Simulation summary

formula	symmetry	theory	formation energy per atom [eV per atom]	measured
AcReN3	Pm-3m	r²SCAN+rVV10	-1.00	-
orthorhombic CaCl2	Pnnm	r²SCAN+rVV10	-2.80	formation enthalpy -795.4 kJ/mol (quoted from a thermochemical compilation)
AgNO3·H2O	C2	r2SCAN	-0.56	-
CsK4SbTe	P4/mmm	r²SCAN+rVV10	-0.84	-
Ac2CdO4	I4/mmm	r2SCAN	-2.88	-
Ba3CaP2Br2	Cm	r²SCAN+rVV10	-1.81	-
SrTe2O6	P3	r2SCAN	-1.59	-
orthorhombic yttrium cobaltite	-	r²SCAN+U	-2.59	-
Hf2Hg	I4/mmm	r2SCAN	-0.17	-
NASICON lithium titanium phosphate	-	r²SCAN+rVV10	-2.81	-
Cs2Pb2Si4O11	P-1	r2SCAN	-2.53	-
LiNiAs	R-3m	r2SCAN	-0.49	-
BaLa2MgO5	I4/mcm	r2SCAN	-3.30	-
LiPtCu	Cmmm	PBE	-0.34	-
ThNiAsN	P4/nmm	r²SCAN+rVV10	-1.32	-
Tm4IrHg3	Cmmm	r2SCAN	-0.72	-
LiPt3Cd2H	P4/mmm	r2SCAN	-0.41	-
CaTi2Al20	Fd-3m	r2SCAN	-0.20	-
MoO3·H2O	P21	r²SCAN+rVV10	-1.66	MoO3(H2O) (phase not stated): formation enthalpy -1075 kJ/mol (298 K)
Li4TaB4	P-3m1	r2SCAN	-0.40	-
Zn2GaSbO6	R3	HSE06	-1.57	-
ThCr2Si2-type BaPd2As2	-	r²SCAN+rVV10	-0.84	-
LiV2ReO9	P2	r2SCAN	-2.15	-
CdAs2	I4122	r²SCAN+D4	-0.14	formation enthalpy -4.2 kcal/mol, or -0.0607 eV/atom (298 K)
KYTe2	R-3m	r²SCAN+rVV10	-1.67	-
TiIn7	Amm2	r2SCAN	-0.05	-
TiGeTe6	C2/m	r²SCAN+rVV10	-0.32	-
Sc2(HPO3)3	P63/m	r2SCAN	-2.42	-
Lu2Ni5C3	P4/mbm	r2SCAN	-0.35	-
Ni2CoMnO6	R3	r²SCAN+U	-1.34	-
Tl2MgSe2	P-3m1	r2SCAN	-0.83	-
Pb2InSnTe4	R-3m	PBE	-0.33	-